Q: What does r2SCAN+D3(BJ) give for TaW2MoS8 (#8)?
A: The a-axis lattice constant is 25.14 angstrom, the b is 3.210 angstrom and the c-axis length is 5.566 angstrom.

Task: estimate the r2SCAN result for Sb substituting for Se in MgAl2Se4 (I-4) (1 in 20).
Answer: a-axis lattice constant 5.802 angstrom, c-axis length 10.82 angstrom, mean dopant-site bond length (CN = 3) 2.668 angstrom and relative change in volume per atom 1.698 %

Q: What does r2SCAN give for Cu_Ni (next to 8 Al, 5 Ni and 1 Ru) in RuCo2Ni3Al6 (#25) (1/6 substitution)?
A: The a-axis lattice constant is 2.940 angstrom, the b is 5.776 angstrom, the c-axis length is 8.504 angstrom, the mean dopant-site bond length (CN = 14) is 2.690 angstrom and the relative change in volume per atom is 0.764 %.

Q: What does r2SCAN give for MoRu2Ni (#44)?
A: The a-axis lattice constant is 2.731 angstrom, the b is 8.436 angstrom, the c-axis length is 4.620 angstrom, the D_calc is 11.13 g cm⁻³, the mean NN distance is 2.596 angstrom and the minimum atomic pair distance r_min is 2.590 angstrom.

Task: estimate the HSE06 result for Mg2Zn3S2Te3 (#160).
Answer: a-axis lattice constant 4.214 angstrom, c-axis length 52.04 angstrom, D_calc 4.306 g cm⁻³, mean NN distance 2.502 angstrom and minimum atomic pair distance r_min 2.345 angstrom

Q: What does r2SCAN+D3(BJ) give for NbW2MoS8 (#44)?
A: The a-axis lattice constant is 3.213 angstrom, the b is 24.43 angstrom and the c-axis length is 5.566 angstrom.

Task: estimate the r2SCAN+rVV10 result for Pb substituting for Bi (site 2 of 2) in SiBi4Te7 (P-3m1) (6.25% Pb).
Answer: a-axis lattice constant 4.327 angstrom, c-axis length 24.30 angstrom, mean dopant-site bond length (CN = 6) 3.186 angstrom and relative change in volume per atom -0.812 %

Task: estimate the r2SCAN result for Be2Nb3 (P4/mbm).
Answer: a-axis lattice constant 6.507 angstrom and c-axis length 3.363 angstrom
Experiment gives it a = 6.49, c = 3.35 Å (D5a).

Q: What does r2SCAN give for Na_Ti in L12 TiPd3 (#221) (11.1% Na doping)?
A: The a-axis lattice constant is 3.901 angstrom, the mean dopant-site bond length (CN = 12) is 2.824 angstrom and the relative change in volume per atom is 0.615 %.

Q: What does r2SCAN give for Ni substituting for Au in CrPt6Au (P4/mmm) (1 in 4)?
A: The a-axis lattice constant is 3.915 angstrom, the c-axis length is 7.879 angstrom, the mean dopant-site bond length (CN = 12) is 2.763 angstrom and the relative change in volume per atom is -1.147 %.

Task: estimate the r2SCAN result for Al substituting for In in KInO2 (R-3m) (1 in 7).
Answer: a-axis lattice constant 3.258 angstrom, c-axis length 18.28 angstrom, mean dopant-site bond length (CN = 6) 2.013 angstrom and relative change in volume per atom -3.276 %

Q: What does r2SCAN give for In_Ga (site 1 of 2) in HfTiFe2Ir2Ga2 (#115) (1/8 substitution)?
A: The a-axis lattice constant is 4.295 angstrom, the c-axis length is 6.094 angstrom, the mean dopant-site bond length (CN = 8) is 2.718 angstrom and the relative change in volume per atom is 1.295 %.

Task: estimate the r2SCAN result for MoIrSi (#62).
Answer: a-axis lattice constant 6.209 angstrom, b 3.854 angstrom and c-axis length 7.079 angstrom

Q: What does r2SCAN give for Ti3W3Al2C4 (#156)?
A: The a-axis lattice constant is 3.025 angstrom and the c-axis length is 18.71 angstrom.

Q: What does r2SCAN give for Cu2GaAlS2Se2 (#5)?
A: The a-axis lattice constant is 7.704 angstrom, the b is 10.79 angstrom and the c-axis length is 5.437 angstrom.

Task: estimate the r2SCAN result for N_C (site 2 of 8) in Hf3Ta4NbC8 (#8) (1/24 substitution).
Answer: a-axis lattice constant 5.538 angstrom, b 3.196 angstrom, c-axis length 20.99 angstrom, mean dopant-site bond length (CN = 6) 2.299 angstrom and relative change in volume per atom -0.165 %

Task: estimate the r2SCAN result for Ag2CdGeTe4 (I-4).
Answer: a-axis lattice constant 6.428 angstrom and c-axis length 12.51 angstrom

Task: estimate the r2SCAN result for Ge_Bi (site 1 of 2) in KNaMg2Bi2 (#99) (1/8 substitution).
Answer: a-axis lattice constant 4.754 angstrom, c-axis length 8.204 angstrom, mean dopant-site bond length (CN = 4) 2.780 angstrom and relative change in volume per atom -2.047 %

Task: estimate the r2SCAN result for F substituting for B in AlB2-type NbB2 (P6/mmm) (1 in 16).
Answer: a-axis lattice constant 3.150 angstrom, c-axis length 3.335 angstrom, mean dopant-site bond length (CN = 3) 1.924 angstrom and relative change in volume per atom 3.418 %

Task: estimate the r2SCAN+D3(BJ) result for Al_Sn (site 2 of 2) in Zr2Sn3S10 (#164) (1/9 substitution).
Answer: a-axis lattice constant 3.660 angstrom, c-axis length 28.88 angstrom, mean dopant-site bond length (CN = 6) 2.447 angstrom and relative change in volume per atom -2.398 %

Q: What does r2SCAN give for Nb_Sc in NiAs-type ScTe (1/24 substitution)?
A: The a-axis lattice constant is 4.118 angstrom, the c-axis length is 6.936 angstrom, the mean dopant-site bond length (CN = 6) is 2.910 angstrom and the relative change in volume per atom is -0.919 %.

Q: What does r2SCAN give for Ge_Ga in ordered In0.75Ga0.25P (#115) (1/4 substitution)?
A: The a-axis lattice constant is 4.113 angstrom, the c-axis length is 11.57 angstrom, the mean dopant-site bond length (CN = 4) is 2.440 angstrom and the relative change in volume per atom is 0.663 %.

Task: estimate the r2SCAN result for Te_S (site 2 of 4) in HgZn2S3 (#146) (1/24 substitution).
Answer: a-axis lattice constant 6.831 angstrom, c-axis length 19.49 angstrom, mean dopant-site bond length (CN = 4) 2.643 angstrom and relative change in volume per atom 1.579 %

Task: estimate the r2SCAN+rVV10 result for SnSb4Te7 (#164).
Answer: a-axis lattice constant 4.317 angstrom and c-axis length 24.20 angstrom
Measurements on it find a = 4.295, c = 23.973 Å (powder, X-ray diffraction).